Calculated properties

Within r2SCAN+rVV10, CsAg$_2$PS$_4$ [I$\bar{4}$2m] is found to have a computed band gap of 1.60 eV.

Within HSE06, NaBa$_2$Nb$_3$O$_{10}$ [I$\bar{4}$m2] is found to have a computed band gap of 2.77 eV.

Within r2SCAN, MoPoO4(SO4) [P3m1] is found to have a computed band gap of 2.85 eV.

Within HSE06, scheelite-type calcium selenate is found to have a computed band gap of 5.78 eV.

CsTaO$_3$ (cesium metatantalate) [P4mm] was studied in HSE06, where its computed band gap equals 3.88 eV.

BiSeCl (bismuth selenide chloride) [Pnma] was studied in HSE06, where its computed band gap equals 2.18 eV.

Within HSE06, AcN (actinium mononitride) [Fm$\bar{3}$m] is found to have a computed band gap of 0.51 eV.

Within HSE06, gamma-disodium tetrafluoroberyllate is found to have a computed band gap of 9.14 eV.

Within HSE06, tetragonal bismuth(III) oxychloride is found to have a computed band gap of 3.56 eV. Experiment gives it a band gap of 3.46 eV (at an unstated temperature).

Within r2SCAN, La$_7$Th$_8$Al$_5$ [P4/m] is found to have a computed band gap of 0.00 eV.

Cs$_2$TeSe$_4$ [Cmcm] was studied in evGW0, where its computed band gap equals 2.20 eV.

NaVWO6 [Cc] was studied in HSE06, where its computed band gap equals 3.83 eV.